stannic oxide (SnO<sub>2</sub>) in #87, sheared by +1.12% between the [100] and [001] axes by DFT-PBEsol => electron effective mass m* 0.30 m_0 [experiment: unstrained SnO2 (P42/mnm): electron mass 0.3 m_e (density-of-states)]
Ti<sub>8</sub>Re in #139 by HSE12s => calculated bandgap energy 0.00 eV
Cu<sub>3</sub>AsS<sub>4</sub> in #121, external pressure of 4.5 GPa by PET-MAD-S 1.6 (machine-learned potential) => average volume per atom 17.3 A^3/atom [experiment: Cu3AsS4 (Pmn21) at ambient pressure: volume 18.27 Å³/atom (diffraction)]
Co<sub>3</sub>Ge<sub>2</sub>Se<sub>2</sub> in #166 by DFT-PBEsol => D<sub>calc</sub> 7.972 g/cc, average nearest-neighbour interatomic distance 2.349 Å, a-axis lattice constant 5.147 Å, unit cell dimension c 13.07 Å, average distance from the Se site to its 3 nearest neighbors 2.246 Å
rock-salt lead(II) telluride, sheared by +2.4% between the [110] and [001] axes by WC => calculated E<sub>g</sub>^dir 0.696 eV [experiment: unstrained PbTe (rocksalt, Fm-3m): smallest direct gap 0.32 eV (300 K)]
CeGa in #63, +2% (001) biaxial strain by DFT-PBEsol => magnetization M 0.45 μB per atom
BiSbS3 in C2/m, on the lattice of BiSbSe3 by HSE06+D3 => calculated E<sub>g</sub>^dir 1.518 eV
KPbCoH<sub>6</sub> in #8 by DFT-PBEsol (remark: doubtful) => harmonic mean of the directional hole effective masses 1.826 m_0
Sr<sub>2</sub>Ni<sub>2</sub>SnSi<sub>3</sub> in #8, uniaxially strained by -1.5% along [100] by SG4 => near-Fermi-level density of states (DOS, window half-width ≈ 0.4 eV) 0.452 states/eV per atom
MgHg<sub>5</sub>SeTe<sub>5</sub> in #156 by DFT (r2SCAN) => average volume per atom 34.0 A^3/atom
HfAgCuAl in #216 by DFT (r2SCAN) => calculated bandgap energy 0.00 eV
Ag<sub>3</sub>P<sub>11</sub> in #8, +2% (100) biaxial strain by hybrid DFT (HSE06) => calculated bandgap energy 1.59 eV
gamma-trilithium phosphate, +3% (010) biaxial strain by r2SCAN+D3(BJ)-ATM => average volume per atom 10.0 A^3/atom [experiment: unstrained Li3PO4 (Pnma): volume 9.93 Å³/atom (diffraction)]
As<sub>3</sub>SeS<sub>2</sub>Cl<sub>3</sub> in #1, P1-ordered, unlike-pair fraction 53% by HSE06+D3(BJ) (remark: doubtful: it includes the strain energy of another functional's geometry) => energy relative to the ordered R3 structure -10.76 meV per atom
Cu<sub>2</sub>ZnSiS<sub>2</sub>Se<sub>2</sub> in #42 by hybrid DFT (HSE06) (remark: doubtful) => harmonic mean of the directional hole effective masses 0.475 m_0
Pd<sub>3</sub>S in #63, +2% (010) biaxial strain by r2SCAN+D3(BJ) => average volume per atom 15.7 A^3/atom
Co<sub>2</sub>RhNi<sub>2</sub>Al<sub>5</sub> in #38 by DFT (r2SCAN) => longest Rh bond length in the first coordination shell 2.903 Å
Ba<sub>4</sub>Sr<sub>3</sub>MgGe<sub>4</sub> in #6, under biaxial strain of +2.25% in the (001) plane, other dimensions fixed by DFT-PBEsol => avg. in-plane stress (+ = tension) 1.385 GPa
SrCaPb<sub>2</sub>Te<sub>4</sub> in #74, Imma-ordered, unlike-pair fraction 62% by DFT (r2SCAN) => average volume per atom 35.2 A^3/atom
TaNbB<sub>4</sub> in #47 by HSEsol+SOC => calculated bandgap energy 0.00 eV
Ir<sub>5</sub>Cu in #123 by DFT (r2SCAN) => D<sub>calc</sub> 20.39 g/cc, average nearest-neighbour interatomic distance 2.674 Å, a-axis lattice constant 2.721 Å, unit cell dimension c 11.27 Å, average distance from the Ir site to its 12 nearest neighbors 2.705 Å
DyIrAl2 in Cmcm by DFT (r2SCAN) (remark: not the ground state) => magnetization M 1.28 μB per atom
IrGe4 in P3121, -3% biaxial strain in the (0001) plane by DFT (r2SCAN) => out-of-plane strain ε<sub>⊥</sub> for the (0001) orientation 1.921 %
HfZr4C4P in I4/mmm by SevenNet-l3i5 (machine-learned potential) => elastic stiffness coefficient c<sub>44</sub> 89.99 GPa, Hill-averaged Poisson ratio 0.250, isotropic aggregate V<sub>P</sub> 7.075 km/s, transverse sound velocity v<sub>t</sub> of the polycrystalline aggregate 4.084 km/s, θ<sub>D</sub> from the mean sound velocity 558.1 K
mercury(I) fluoride (HgF) in #139 by r2SCAN+D4 => calculated bandgap energy 1.50 eV
IrRu<sub>7</sub> in #225 by MS-B86bl (remark: doubtful: it includes the strain energy of another functional's geometry) => formation energy per atom 0.06 eV per atom
anti-CdCl2-type Cs2O in R-3m, +3% biaxial strain in the (0001) plane, other dimensions held by PET-OMat-S (machine-learned potential) => lowest ω<sub>opt</sub>(Γ) (< 0 if imaginary) 49.22 cm⁻¹
caesium hexafluorobromate (CsBrF<sub>6</sub>) in #166, uniaxially strained by -1.5% along [0001] by hybrid DFT (HSE06) => calculated E<sub>g</sub>^dir 5.358 eV, strain energy 0.999 meV per atom, σ (uniaxial, tension positive) -0.177 GPa
MgCoIrSn in #216, -1.5% (110) biaxial strain by DFT-PBEsol => average volume per atom 14.5 A^3/atom
TaRuCoGa in #216 by hybrid DFT (HSE06) => magnetization M 0.25 μB per atom
V<sub>2</sub>Pd in #63 by WC (remark: doubtful: it includes the strain energy of another functional's geometry) => energy relative to the ordered Fmmm structure 29.44 meV per atom
Ge<sub>2</sub>ZnO<sub>3</sub> in #11 by hybrid DFT (HSE06) => calculated bandgap energy 1.60 eV